Formula & Space group & System & Functional & Remark & Result & experiment \\
\hline
Tl$_2$TiO$_3$ & Pnma & - & r²SCAN+rVV10 & - & volume 19 Å3/atom & - \\
VMnFe$_4$Si$_2$ & R$\bar{3}$m & (0001)-oriented surface & r2SCAN & - & surface energy σ 2.3 J m-2 & - \\
Co8Ni24Si32C & Cm & no spin & r2SCAN & - & volume 12 Å3/atom & - \\
Th3Sn & Pm-3m & - & r2SCAN & - & total magnetic moment per atom 0.0 μB per atom & - \\
B-Nb$_2$O$_5$ & C2/c & Se at an interstitial site & the study of a defect (r²SCAN, against HSE06's band edges) & - & defect formation energy E$_f$ (E$_F$ at midgap, most favorable chemical potentials) 1.07 eV; formation energy of the interstitial with the Fermi level at midgap, referenced to the pure element 1.07 eV & - \\
BaZrTe$_3$ & Pnma & - & r2SCAN & - & E$_{form}$ -1.5 eV per atom & - \\
Cu$_8$Si & I4/mmm & - & r2SCAN & - & average vacancy-set energy 0.82 eV & - \\
Dy3Ag3As4 & I-43d & - & HSE06 & 4f levels left out & calculated minimum direct band gap 1.44 eV & - \\
K2PdTe2 & Immm & - & r²SCAN+rVV10 & - & calculated band-gap energy 0.6 eV & - \\
Ta$_2$Ni$_3$Rh$_3$ & Pmmm & - & r2SCAN & - & B$_0$ 261 GPa & - \\
Y$_2$Ni$_2$Cu & Immm & - & r2SCAN & - & E$_{form}$ -0.3 eV per atom & - \\
NiAs-type TiSb & P63/mmc & (11-24) surface & PBEsol & - & E$_{vac}$ − E$_F$ 4.1 eV & - \\
Na$_3$MoO$_4$ & Pmn2$_1$ & - & r²SCAN+U & - & density 3.07 g cm⁻³; decomposition energy (negative if stable) 60 meV per atom & - \\
MgAg2SiTe4 & I-4 & - & r2SCAN & - & density 5.17 g cm⁻³; decomposition energy (negative if stable) 6 meV per atom; energy of cohesion 2.99 eV per atom & - \\
Pd$_5$Al$_2$Si & Pnma & non-spin-polarized & r2SCAN & - & volume 14 Å3/atom & - \\
B$_6$P & R$\bar{3}$m & (10$\bar{1}$4)-oriented surface & r²SCAN+rVV10 & - & surface energy σ 3.5 J m-2 & - \\
BiCrO3 & Pnma & - & HSE06 & - & calculated band-gap energy 3.3 eV & BiCrO3 (C2/c): band gap 2.7 eV (approximate value) \\
CuIn$_5$S$_8$ & P$\bar{4}$2m & - & r2SCAN & - & density 4.25 g cm⁻³; decomposition energy (negative if stable) 38 meV per atom; energy of cohesion 3.52 eV per atom & Cu0.5In2.5S4 (alloy, spinel, Fd-3m): density 4.85 g/cm³ (X-ray density) \\
eskolaite (Cr$_2$O$_3$) & - & (01$\bar{1}$2)-oriented surface & r²SCAN+U & - & surface energy σ 1.6 J m-2 & - \\
ZrCuGa & P6$_3$/mmc & - & r2SCAN & - & E$_{form}$ -0.5 eV per atom & - \\
Ba$_3$In$_2$O$_6$ & I4/mmm & - & r²SCAN+rVV10 & - & volume 17 Å3/atom & volume 17.29 Å³/atom (diffraction) \\
CaSi2 & I41/amd & no spin & r2SCAN & - & density 2.61 g cm⁻³; energy of cohesion 4.21 eV per atom; density of states at the Fermi level 0.252 per eV per atom & CaSi2 (α-ThSi2 type, I41/amd): density 2.58 g/cm³ (high-pressure high-temperature synthesised form, X-ray diffraction) \\
GaSnO(BO3) & Pnma & - & r2SCAN & - & volume 12 Å3/atom & - \\
2H Cu$_3$Al martensite & - & - & r2SCAN & - & modulus of elasticity in shear 53 GPa; elastic modulus 143 GPa & Cu3Al (bcc, Im-3m): Young's modulus 81.4 GPa (polycrystal, 873 K) \\
Er$_2$SnI$_2$ & R$\bar{3}$m & - & r²SCAN+rVV10 & - & density 6.88 g cm⁻³; decomposition energy (negative if stable) -3 meV per atom & - \\
KAuI4 & P21/c & - & r²SCAN+rVV10 & - & B$_0$ 15 GPa & - \\
TiReSi & P$\bar{6}$2m & - & r2SCAN & - & E$_{form}$ -0.8 eV per atom & - \\
LaCuSe$_2$ & P2$_1$/c & (11$\bar{1}$)-oriented surface & r2SCAN & - & ionization potential 4.9 eV & - \\
BaTm2Te4 & Pnma & (101) surface & r2SCAN & - & surface energy σ 0.6 J m-2 & - \\
Pb23Sn8NbTe32 & Cm & - & r²SCAN+rVV10 & - & E$_{form}$ -0.4 eV per atom & - \\
B2 NiGa & - & (211)-oriented surface, non-spin-polarized & PBEsol & - & E$_{vac}$ − E$_F$ 4.7 eV & - \\
Ag$_2$ZnSnS$_4$ & I$\bar{4}$2m & - & r²SCAN+rVV10 & - & shallow-donor binding energy in the hydrogenic effective-mass approximation 22.2 meV; orbit radius of a donor electron in the hydrogenic model 33.7 Å; static relative permittivity ε$_r$ screening a point charge 9.6 & - \\